Computed values

| crystal | symmetry | system | theory | remark | result | experiment |
|---|---|---|---|---|---|---|
| MnAl (manganese aluminum) | #51 | (100) surface, thickness t = 8.5 Å | DFT-PBEsol | - | density of electronic states g(E) within roughly 0.2 eV on either side of the Fermi level 0.788 states/eV per atom; electron spin polarization in an energy window around EF -38.96 %; maximum local spin moment 2.716 Bohr magnetons | - |
| Au3GeSb | P-1 | - | MACE-MPA-0 (machine-learned potential) | doubtful | cell volume per atom 22.3 Å³/atom | - |
| Ga5P3As2 | Cm | (010) surface, 7.8 Å film | DFT-PBEsol | - | computed E_gap 1.03 eV | bulk GaAs0.4P0.6 (alloy, F-43m): band gap 2.1 eV (300 K) |
| CaMgS2(001) surface | #63 | thickness t = 13.7 Å | HISS | - | EA 1.46 eV | - |